Computed values

Within r2SCAN meta-GGA, cubic BaZrO3 [Pm-3m] (-1% uniaxial strain along [001]) is found to have a lowest zone-centre optic mode frequency (negative when imaginary) of 103.3 1/cm, an average ε∞ of 4.484, a direction-averaged n(0) of 2.118 and a birefringence (ne − no) of 0.004. In the lab, unstrained BaZrO3 (Pm-3m) shows an electronic permittivity of 4.
Ag8Pd [No. 139] was studied in GFN1-xTB (tight binding), where its lowest zone-centre optic mode frequency (negative when imaginary) equals 90.26 1/cm.
Within DFT (PBEsol), Lu2BaSe3 [No. 164] is found to have a lowest zone-centre optic mode frequency (negative when imaginary) of 71.01 1/cm.
Within HSE06 hybrid DFT, spinel magnesium indate is found to have a computed E_gap of 3.56 eV.
AlBP2 [No. 156] ([11-20] axis strained uniaxially by +1%) was studied in PBEsol on HSE06 bands+SOC, where its directionally averaged electron mobility at 300 K equals 844.9 cm² V⁻¹ s⁻¹, its electron mobility along the stress direction at 300 K equals 1068 cm² V⁻¹ s⁻¹, its hole mobility μh at 300 K (averaged over directions) equals 392.8 cm² V⁻¹ s⁻¹, its hole mobility parallel to the applied stress at 300 K equals 259.0 cm² V⁻¹ s⁻¹ and its mean hole mobility transverse to the applied stress at 300 K equals 459.8 cm² V⁻¹ s⁻¹.
AgF2H [No. 194] (sheared by +1.5% between the [1-100] and [0001] axes) was studied in r2SCAN+D3(BJ) (remark: without LO-TO splitting), where its top zone-centre optical mode equals 2063 1/cm.
AlZrSe [No. 129] was studied in HSE06 hybrid DFT, where its B0 equals 109 GPa.
CaSr2BaSe4 [No. 10] (under uniaxial strain of -3% in the [100] direction, other dimensions fixed) was studied in r2SCAN meta-GGA (remark: doubtful: two programs disagree under PBEsol), where its strain energy Es equals 7.370 meV atom⁻¹.
Within DFT-LDA, AgPt2Ru [No. 123] is found to have a density of states within about 0.2 eV of the Fermi energy of 1.051 states/eV per atom and an average vF of 3.525 10⁵ m/s.
Within PET-MAD-S 1.6 (machine-learned potential), Hg3MgS4 [No. 115] is found to have a G_Hill of 14.14 GPa, a modulus of elasticity (Hill average) of 39.10 GPa, a second-order elastic constant C11 of 79.75 GPa, a second-order elastic constant C12 of 37.00 GPa, a second-order elastic constant C13 of 50.50 GPa and a second-order elastic constant C33 of 63.24 GPa.
Within SevenNet-l3i5 (machine-learned potential), BiVZr [No. 139] is found to have a lowest zone-centre optic mode frequency (negative when imaginary) of 50.15 1/cm.
Within HSE06 hybrid DFT, BaY2ZnSe5 [I4/mcm] (on the lattice of BaLa2ZnSe5) is found to have an avg. NN distance rNN of 2.757 Å and an average of the 8 shortest interatomic distances from the Y site of 3.073 Å.
Within DFT (PBEsol), Ba8SiGe3O16 [No. 6] is found to have a computed E_gap of 4.25 eV.
Within PET-MAD-S 1.6 (machine-learned potential), Zn2MgSrGe2 [No. 164] ((0001) in-plane biaxial strain of -2.4%) is found to have an atomic volume of 20.2 Å³/atom.
Within HSE06 hybrid DFT, BeSe [P42/mnm] (+2% uniaxial strain along [001]) is found to have an atomic volume of 18.0 Å³/atom.
rhombohedral Sb2Te3 [R-3m] (+1.6% uniaxial strain along [1-100]) was studied in DFT-LDA, where its strain energy Es equals 1.365 meV atom⁻¹ and its axial stress under uniaxial loading (tensile positive) equals 0.879 GPa.
PtNi8La2Si [No. 71] was studied in DFT (PBEsol), where its lowest zone-centre optic mode frequency (negative when imaginary) equals 66.12 1/cm.
Cd3MgSeS3 [No. 160] was studied in WC, where its electron effective mass equals 0.14 m_0.
W2BiCuO8 [No. 1] ((001) in-plane biaxial strain of -1%) was studied in HSE06 hybrid DFT, where its computed E_gap equals 2.27 eV. Experimentally, unstrained W2BiCuO8 (P1) has a band gap of 1.8 eV (powder, UV-visible absorption).
NS2O [P-1] (at 8 GPa) was studied in DD-r2SCANH, where its computed E_gap equals 2.65 eV.
Within DFT-LDA, Ge2As2Te5 [No. 164] ([11-20] axis strained uniaxially by -1.5%) (remark: doubtful: the gap is so narrow that the bands may be crossed or inverted) is found to have a computed E_gap of 0.10 eV.
monoclinic Cu2SiS3 ([001] axis strained uniaxially by +2.4%) was studied in PET-MAD-S 1.6 (machine-learned potential), where its strain energy Es equals 3.084 meV atom⁻¹ and its axial stress under uniaxial loading (tensile positive) equals 2.374 GPa.
SnHg3SeTe3 [No. 123] was studied in SCAN, where its density of states within about 0.2 eV of the Fermi energy equals 0.438 states/eV per atom.
Within r2SCAN meta-GGA, Ta4GeSn3 [No. 215] is found to have an enthalpy of formation of 1.42 eV/atom.
Sr4IrAu [P4/mmm] was studied in DFT (PBEsol) (remark: doubtful), where its intraband plasma frequency ωp (isotropic average) equals 1.624 eV, its basal-plane Drude plasma energy ħω_p equals 1.660 eV, its Drude ħω_p (c-axis component) equals 1.548 eV, its (ρλ)_avg over directions equals 84.06 10⁻¹⁶ Ω m², its resistivity–mean free path product in the basal plane equals 82.74 10⁻¹⁶ Ω m² and its product of resistivity and electron mean free path along the c direction equals 86.82 10⁻¹⁶ Ω m².
Be2PN3 [No. 36] was studied in WC, where its computed minimum vertical band gap equals 5.377 eV.
Within r2SCAN meta-GGA, SrCuIn3 [I4mm] (on the lattice of LaCuIn3) is found to have an avg. NN distance rNN of 2.748 Å and an average of the 16 shortest interatomic distances from the Sr site of 3.569 Å.
Within HSE06 hybrid DFT, Pb4SSe2Te [No. 123] (remark: doubtful: it includes the strain energy of another functional's geometry) is found to have an enthalpy of formation of -0.53 eV/atom.
CaBaGe2O6 [No. 225] was studied in RPA@r2SCAN, where its enthalpy of formation equals -2.39 eV/atom.
Within GFN1-xTB (tight binding), Pb5SSe3Te [No. 107] ([001] axis strained uniaxially by -1.5%) is found to have an atomic volume of 27.0 Å³/atom.
AlGa3P2Sb2 [No. 156] (under uniaxial strain of +2% in the [11-20] direction, other dimensions fixed) was studied in optPBE-vdW, where its density of states within about 0.2 eV of the Fermi energy equals 0.060 states/eV per atom, its strain energy Es equals 2.894 meV atom⁻¹ and its axial stress under uniaxial loading (tensile positive) equals 1.849 GPa.
BiZnBaBr [No. 166] was studied in DFT (PBEsol) (remark: without LO-TO splitting), where its top zone-centre optical mode equals 135 1/cm.